According to HSE06, HgCd2ZnS3Se in Pm has a calculated VBM–CBM gap of 1.39 eV.

At the r2SCAN level, NbAuAl2 in P4/mmm shows a N(E) within ~0.2 eV of EF of 0.309 states/eV per atom and an average Fermi velocity of 5.164 10⁵ m/s.

According to r2SCAN, HfPd intermetallic in P4/nmm has an average volume per atom of 18.2 Å³ per atom.

At the PBEsol+D3(BJ) level, the beryllium cadmium selenide BeCd3Se4 in I-42m shows a harmonic mean of the directional hole effective masses of 0.238 mₑ.

According to PBEsol, YHfInGa intermetallic in F-43m (remark: without LO-TO splitting) has a highest Γ-point phonon frequency of 172 cm-1.

At the PBEsol level, AgSbS in Pmn21 (fixed CuSbS cell) shows a minimum optical phonon frequency ω_min at the Γ point (imaginary modes negative) of -28.48 cm-1.

At the PBEsol+D3(BJ)-ATM level, CuI in C2/m shows a minimum optical phonon frequency ω_min at the Γ point (imaginary modes negative) of -73.24 cm-1.

At the HSE06 level, the magnesium zinc oxide Mg4ZnO5 in I4/m (+0.5% biaxial strain parallel to (100)) shows a calculated lowest direct bandgap of 5.654 eV.

According to r²SCAN+D3(BJ)+SOC, WCuAl intermetallic in P3112 has a N(E) within ~0.2 eV of EF of 0.531 states/eV per atom.

According to Stillinger-Weber (force field), the mercury zinc selenide HgZnSe2 in R3m (remark: without LO-TO splitting) has a highest Γ-point phonon frequency of 321 cm-1.

At the PET-OMat-S (machine-learned potential) level, CaPtAl2 intermetallic in R3m shows a modulus of rigidity (Hill average) of 35.68 GPa, a Young's modulus (Voigt–Reuss–Hill average) of 90.57 GPa, a c11 of 154.0 GPa, a c12 of 66.49 GPa, a c13 of 29.00 GPa and a c33 of 79.23 GPa.

According to rVV10, C2BiSbO6 in R3m has an average volume per atom of 13.6 Å³ per atom.

At the rSCAN level, the magnesium zinc sulfide MgZn2S3 in P3m1 shows a harmonic mean of the directional hole effective masses of 0.488 mₑ.

At the SCAN+rVV10 level, Lu3InS6 in R3 shows a harmonic mean of the directional hole effective masses of 0.534 mₑ.

According to PET-OMat-S (machine-learned potential), YTiRh2 intermetallic in P4/mmm (remark: without LO-TO splitting) has a highest Γ-point phonon frequency of 275 cm-1.

At the AM05 level, the magnesium yttrium scandium nitride MgY2ScN in P4/mmm shows an average volume per atom of 21.0 Å³ per atom.

At the mTASK level, I8BrCl3 in P1 (-0.75% biaxial strain parallel to (100)) shows a calculated lowest direct bandgap of 2.159 eV.

According to PET-OMAD-S+D3(BJ) (machine-learned potential), Cd3Mg2STe4 in R3m has a K0 of 44 GPa.

According to LDA, SnSTe in C2/m (+0.8% biaxial strain parallel to (100)) has a N(E) within ~0.2 eV of EF of 0.305 states/eV per atom, a strain energy of 0.776 meV per atom and a mean in-plane normal stress in the tension-positive convention of 0.591 GPa.

In the lab, CsGaTe2 (C2/c) shows a volume of 38.40 Å³/atom (diffraction). At the PET-OMAD-S (machine-learned potential) level, the cesium gallium telluride CsGaTe2 in P-1 (remark: doubtful) shows an average volume per atom of 38.9 Å³ per atom.

According to SG4, Ti2Nb2CN2 in Imm2 has a N(E) within ~0.2 eV of EF of 0.473 states/eV per atom.

At the PBEsol level, Pt2Ni4AlGe5 in I4/mmm shows an average volume per atom of 13.4 Å³ per atom.

Experimentally, LaNbO4 (C2/c) has an optical gap of 4.35 eV (from a fit that allows for excitons, at an unstated temperature, by diffuse reflectance, on a powder). At the HISS level, lanthanum niobate (LaNbO4) in I41/a (+0.8% biaxial strain parallel to (001)) shows a calculated lowest direct bandgap of 6.763 eV, a strain energy of 1.482 meV per atom and a mean in-plane normal stress in the tension-positive convention of 2.094 GPa.

According to LDA, Na7LiO4 in P-43m has an electron effective mass m* of 0.35 mₑ.